BaHo2CoO5 in Pnma | HSE06 (remark: 4f levels left out) | calculated E_gap: 3.87 eV
BaV(BO3)2 in R-3 | HSE06 | calculated E_gap: 2.74 eV
Rb3K3HgF8 in R-3m | HSE06 | calculated E_gap: 5.19 eV
tetragonal Cu2SiSe4 in I-42m | HSE06 | calculated E_gap: 0.00 eV
Cu2GeS3 in Imm2 | HSE06 | calculated E_gap: 0.65 eV; vs experiment: Cu2GeS3 (Cc): band gap 1.59 eV (exciton photoluminescence)
monoclinic C4H10Cl4NbS2 in P21 | HSE06 | calculated E_gap: 1.84 eV
cubic TlRbFr2Br6 in Fm-3m | r2SCAN+rVV10 | calculated E_gap: 2.06 eV
tetragonal VMg2O4 in I41/amd | HSE06 | calculated E_gap: 2.37 eV
orthorhombic InMn2O5 in Pbam | HSE06 | calculated E_gap: 2.83 eV
monoclinic Au2PtPd6 in C2/m | r2SCAN | calculated E_gap: 0.00 eV
monoclinic GaNiAg2F8 in P2/m | HSE06 | calculated E_gap: 0.56 eV
cubic MnBi2S4 in Fd-3m | HSE06 | calculated E_gap: 2.22 eV
cubic VNa3Se4 in P-43m | HSE06 | calculated E_gap: 2.59 eV
rhombohedral Sc4YLiS8 in R3m | HSE06 | calculated E_gap: 2.81 eV
trigonal ThInRbBr6 in P-31c | HSE06 | calculated E_gap: 4.40 eV
orthorhombic AuCdNaTe2 in Pccm | HSE06 | calculated E_gap: 1.83 eV
CaIn2O4 in Fd-3m | HSE06 | calculated E_gap: 3.56 eV; vs experiment: CaIn2O4 (orthorhombic, Pnma): band gap 3.88 eV (powder, diffuse reflectance)
rhombohedral Nb2ZrIn2S6 in R32 | HSE06 | calculated E_gap: 0.00 eV
rhombohedral CeLa3Cs4S8 in R-3m | HSE06 | calculated E_gap: 2.92 eV
tetragonal Ga2AuCuS4 in I-4 | HSE06 | calculated E_gap: 1.63 eV
tetragonal MoSnBiO6 in P42nm | HSE06 | calculated E_gap: 1.70 eV
monoclinic Tc2Na3O6 in C2/m | HSE06 | calculated E_gap: 0.69 eV
ScTaO4 in Pnc2 | HSE06 | calculated E_gap: 5.27 eV
tetragonal Ag2Mg9Ba in I41/amd | r2SCAN | calculated E_gap: 0.00 eV